formula & space group & case & method & remark & result & experiment \\
\hline
CrTa2C2 & R-3m & treated as non-magnetic & GGA-PBEsol & - & volume 11.5 Å³ per atom & - \\
Sn3SO6 & - & free-standing 2D crystal, constrained to the Pb3SO6 lattice & DFT-LDA & - & electron affinity 3.79 eV & - \\
ScBiO2Te & I4mm & - & MACE-MPA-0 (machine-learned potential) & - & lowest optical phonon at the zone centre (negative if imaginary) 48.90 cm⁻¹ & - \\
Hg2BeSiC2 & P-6m2 & - & rev-vdW-DF2 & - & formation energy 0.61 eV per atom & - \\
cubic magnesium dioxide & - & (110) plane strained biaxially by +1%, remaining dimensions unchanged & DFT-LDA & - & lowest optical phonon at the zone centre (negative if imaginary) 219.1 cm⁻¹; mean electronic relative permittivity 3.011; long-wavelength refractive index (mean over directions) 1.735 & - \\
Zr2Nb2MoC5 & R-3m & +3% biaxial strain in the (11-20) plane & GGA-PBE & - & lattice constant c 40.39 Å; density 7.110 g/cm³; mean distance to the nearest neighbour 2.271 Å; shortest distance from C to its first shell of neighbours 2.235 Å; longest distance from C to its first shell of neighbours 2.414 Å; strain normal to the (11-20) plane -1.740 % & - \\
Ruddlesden–Popper Ir2Sr3O7 & Ccce & - & r²SCAN & - & calculated band gap 0.00 eV & band gap 0.13 eV (tetragonal Ruddlesden-Popper n=2, quoted earlier experiment) \\
BiGa2Cl & P-6m2 & - & revPBE & doubtful: it includes the strain energy of another functional's geometry & formation energy -0.21 eV per atom & - \\
ZrHfGe2Se8 & C222 & - & SevenNet-0 (machine-learned potential) & doubtful: it relaxed to a cell whose proportions differ from the given one's by over 8% & volume 27.3 Å³ per atom & - \\
AlInO3 & R32 & under biaxial strain of -3.6% in the (10-10) plane & GGA-PBE & - & mean electron effective mass 0.27 electron masses & - \\
strontium hafnium oxide (SrHfO3) & R3m & under an applied pressure of 5 GPa & SevenNet-l3i5 (machine-learned potential) & doubtful & volume 13.8 Å³ per atom & - \\
hcp Zn & P63/mmc & - & GGA-PBEsol & - & density of states within about 0.2 eV of the Fermi level 0.187 states/eV per atom; mean Fermi velocity 14.86 10⁵ m/s & - \\
copper diiodide (CuI2) & - & free-standing 2D crystal & GGA-PBEsol & without LO-TO splitting & highest zone-center phonon frequency 201 cm⁻¹ & - \\
PtSn2ZrSe8 & C2/m & +3% shear, axes [001] and [010] & GGA-PBEsol & - & energy relative to the unstrained cell 0.966 meV/atom; shear stress 0.412 GPa & - \\
Ta2S5 & Cmmm & under an applied pressure of 4.5 GPa & AM05 & - & density of states within about 0.2 eV of the Fermi level 0.524 states/eV per atom & - \\
TlCsClF2 & Imm2 & - & GGA-PBE & - & volume 27.6 Å³ per atom & - \\